When AlB2-type YB2 (P6/mmm) is calculated with r2SCAN+SOC, the volume per atom is 12.1 Å³ per atom. Measurements on it find a volume of 12.12 Å³/atom (diffraction). We ran HISS on CaZnVO4 (Imma) and found that its volume per atom is 12.1 Å³ per atom. We ran LAK on CaRuPtSi2 (I-4m2) and found that its volume per atom is 17.1 Å³ per atom. We ran PET-MAD-S 1.6 (machine-learned potential) on RhZrLiGe (F-43m) and found that its volume per atom is 15.3 Å³ per atom. When chalcopyrite ZnGeSb2 (I-42d) is calculated with PET-MAD-S 1.6 (machine-learned potential), the volume per atom is 28.5 Å³ per atom. We ran vdW-DF3-opt2 on Ni2AuW (I-4m2) and found that its volume per atom is 13.4 Å³ per atom. We ran r2SCAN meta-GGA on ordered Mg0.4Cd0.6Se0.2Te0.8 (R3m) (+2.4% equibiaxial strain in (10-10)) and found that its volume per atom is 34.0 Å³ per atom. When SnCuAg2S4 (I-4) is calculated with DFT (PBEsol), the volume per atom is 21.5 Å³ per atom.